Compound & Symmetry & System & Functional & Remark & Result & measured \\
\hline
W4Se5Te3 & Cm & +0.75% uniaxial strain along [001] & PBE+D3(BJ) & - & hole mass (harmonic mean over directions) 0.997 m_e; energy relative to the unstrained cell 0.624 meV/atom; uniaxial stress, positive in tension 1.225 GPa & - \\
orthorhombic SiS2 & - & -0.75% uniaxial strain along [010] & PET-MAD-S 1.6+D3(BJ) (machine-learned potential) & - & volume 24.6 Å³/atom & unstrained SiS2 (Ibam): volume = 24.65 Å³/atom (diffraction) \\
Cr2 Ni1 O4 & Fd-3m & - & HSE06 & - & net moment 0.57 μB/atom & saturation moment per atom = 0.043 μB (spinel) \\
Nb1 S4 Sn1 & - & atomically thin sheet & CHGNet 0.3.0 (machine-learned potential) & without LO-TO splitting & top optical phonon 301 cm-1 & - \\
B2AlAsSb2 & P3m1 & - & MACE-MPA-0 (machine-learned potential) & - & shear modulus (Hill average) 40.58 GPa; Young's modulus (Hill average) 106.2 GPa; elastic constant C11 162.6 GPa; elastic constant C12 71.78 GPa; elastic constant C13 53.09 GPa; elastic constant C33 151.1 GPa & - \\
Hg1 S1 Te2 Zn2 & P3m1 & - & PBE & - & shear modulus (Hill average) 17.25 GPa; Young's modulus (Hill average) 45.68 GPa; elastic constant C11 65.08 GPa; elastic constant C12 30.76 GPa; elastic constant C13 28.39 GPa; elastic constant C33 86.54 GPa & - \\
Cu3In & Pm-3m & - & PBE & - & bulk modulus 110 GPa & - \\
Fe1 Ge2 Mn1 & P2_1 & -0.8% uniaxial strain along [100] & LDA & - & theoretical band gap 0.00 eV & - \\
Ba2 Nb1 O6 Ru1 & P4/mmm & +3% uniaxial strain along [110] & r2SCAN & - & net moment 0.12 μB/atom & - \\
thortveitite-type Cd2As2O7 & C2/m & -0.75% biaxial strain in the (001) plane & PET-MAD-S 1.6 (machine-learned potential) & - & energy relative to the unstrained cell 0.544 meV/atom; mean in-plane stress, positive in tension -0.854 GPa & - \\
Si6 Ti1 W1 Zr1 & P2 & - & optB88-vdW & - & volume 15.0 Å³/atom & - \\
high quartz (SiO2) & - & -2.4% biaxial strain in the (0001) plane & r2SCAN & - & mean electron mass 0.53 m_e & SiO2 (amorphous): electron mass = 0.5 m_e (film, tunnelling effective mass, thermally grown thin oxide, Fowler-Nordheim tunnelling) \\
Al2 Ga1 P3 & I-4m2 & -1% biaxial strain in the (100) plane & LDA & - & theoretical smallest direct gap 1.597 eV & - \\
Ag1 Cl2 Cu1 & P-4m2 & - & PBE & doubtful: it includes the strain energy of another functional's geometry & energy of formation -0.42 eV/atom & - \\
β-CoAl & - & - & AM05 & - & density of states within about 0.2 eV of the Fermi level 0.423 states/eV per atom; mean Fermi velocity 3.282 10⁵ m/s & - \\
CsBa2PCl2 & P-6m2 & - & RPBE & - & theoretical smallest direct gap 1.557 eV & - \\